DFT results

crystal  symmetry  case  measured  theory  remark  result
potassium oxide (K2O)  Pnma, No. 62  -  -  DD-RSH-CAM  -  theoretical smallest direct gap 5.465 eV
Na1 S1 Se1 Y1  Cmmm, No. 65  -  -  GW (G0W0 from PBEsol)  -  theoretical band gap 2.95 eV
C1 Se1 Y2  P63/mmc, No. 194  -  -  HSE06  -  theoretical band gap 0.50 eV
Cu2 La1 Ni3  P6/mmm, No. 191  (0001) plane strained biaxially by +2.4%, remaining dimensions unchanged  -  HSE06  -  density of states within about 0.2 eV of the Fermi level 0.320 states/eV per atom; energy relative to the unstrained cell 13.98 meV/atom; mean in-plane stress, positive in tension 5.998 GPa
As2 Au1 Ba2 In1  P-6m2, No. 187  -  -  r²SCAN+SOC  -  formation energy -0.89 eV per atom
ordered Si0.5Sn0.5  Pmma, No. 51  -  -  PET-OMAD-S (machine-learned potential)  -  volume 26.6 Å³ per atom
BaCu2S2  P-3m1  -  BaCu2S2 (Pnma): volume 19.51 Å³/atom (diffraction)  rev-vdW-DF2  -  volume 20.2 Å³ per atom
aluminum monoselenide (AlSe)  R-3m, No. 166  -  -  HSE12s  doubtful: it includes the strain energy of another functional's geometry  energy relative to the R3m structure 5.25 meV/atom
ordered Ga0.5Al0.5As  P3m1, No. 156  (0001) in-plane biaxial strain of +1.5%  -  r2SCAN  -  lattice constant a 4.060 Å; lattice constant c 6.552 Å; density 4.378 g/cm³; mean distance to the nearest neighbour 2.470 Å; shortest distance from Al to its first shell of neighbours 2.472 Å; longest distance from Al to its first shell of neighbours 2.474 Å
Cs1 P1 Zn1  P63/mmc, No. 194  -  -  HSE06  -  density 4.418 g/cm³; mean distance to the nearest neighbour 2.845 Å; lattice constant a 4.130 Å; lattice constant c 11.67 Å; mean distance from the Cs site to its 12 nearest neighbours 3.767 Å
Nb1 Ta1 V1  I4mm, No. 107  -  -  HSE06  -  lowest optical phonon at the zone centre (negative if imaginary) 145.0 cm⁻¹
Au1 O2 Sc1  R-3m, No. 166  -  -  BEEF-vdW  -  elastic Debye temperature 319.9 K